{"formula": "In3Al2P5", "sg": "R3m", "xc": "GW (G₀W₀@PBEsol)", "calculated VBM–CBM gap [eV]": 1.62, "experiment": "In3Al2P5 (alloy, P63mc): band gap = 2.23 eV (nanostructure, 300 K, photoluminescence)"}
{"formula": "FeBr₄", "sg": "#121", "xc": "HSE06+D3(BJ)", "calculated VBM–CBM gap [eV]": 0.00}
{"formula": "C₁₆H₂₂O₈", "sg": "#2", "xc": "HSE06+D3(BJ)", "remark": "doubtful: the cell isn't fully relaxed", "calculated VBM–CBM gap [eV]": 3.99}
{"formula": "ScBi₃Ru₂O₉", "sg": "#12", "xc": "DFT-LDA", "calculated VBM–CBM gap [eV]": 0.00}
{"formula": "Cd5Se4Te", "sg": "R3m", "case": "+1% biaxial strain in the (11-20) plane", "xc": "vdW-DF3-opt1", "calculated VBM–CBM gap [eV]": 0.00, "experiment": "CdSe0.8Te0.2 (alloy, P63mc): band gap = 1.56 eV (film, optical absorption)"}
{"formula": "TlAuS₂", "sg": "#63", "case": "at the lattice parameters of KAuS₂", "xc": "DFT (PBEsol)", "calculated VBM–CBM gap [eV]": 0.61}
{"formula": "pyrite-type GeN₂", "sg": "#205", "case": "biaxial ε∥ = +1%, (001) plane", "xc": "DFT (PBEsol)", "calculated VBM–CBM gap [eV]": 2.19}
{"formula": "HfZr₂Pt₄Sb₄", "sg": "#121", "xc": "HSE06 hybrid DFT", "calculated VBM–CBM gap [eV]": 1.34}